Formula	Symmetry	Theory	Average volume per atom [Å^3/atom]	lab value
YAlO3	R-3c	DFT-PBEsol	10.1	YAlO3 (P63/mmc): volume 12.34 Å³/atom (diffraction)
Ir	-	DFT-PBEsol	14.0	volume 14.15 Å³/atom (diffraction)
Ga2TeS2	P1	DFT-PBE	27.0	-
Sr4Li4AlSn3	P3m1	DFT-PBEsol	27.4	-
K2LiP	Cmcm	DFT-PBE	28.8	-
Sn2SiGeO8	P1	SevenNet-0 (machine-learned potential)	20.2	-
HfSiO4	F-43m	MACE-MPA-0+D3(BJ) (machine-learned potential)	23.3	HfSiO4 (I41/amd): volume 10.73 Å³/atom (diffraction)
Si	-	MACE-MPA-0 (machine-learned potential)	20.4	volume 20.02 Å³/atom (diffraction)
WAlBi	I4mm	DFT-PBE	18.9	-
In4Ga2Al2SbAs7	Amm2	DFT-PBEsol	26.1	-
Al5GaAs6	P31m	MS2	23.0	-
SnMoS2Se2	Pm	r²SCAN+rVV10	22.1	-
WTeMoO9	Amm2	PET-OMAD-S (machine-learned potential)	14.0	-
Cd3S2Se	Imm2	DFT-PBEsol	25.7	-
Y3Sc3FeSb2	Amm2	DFT-PBEsol	23.5	-
Si4Ge3C	P-43m	PET-OMat-S (machine-learned potential)	18.4	-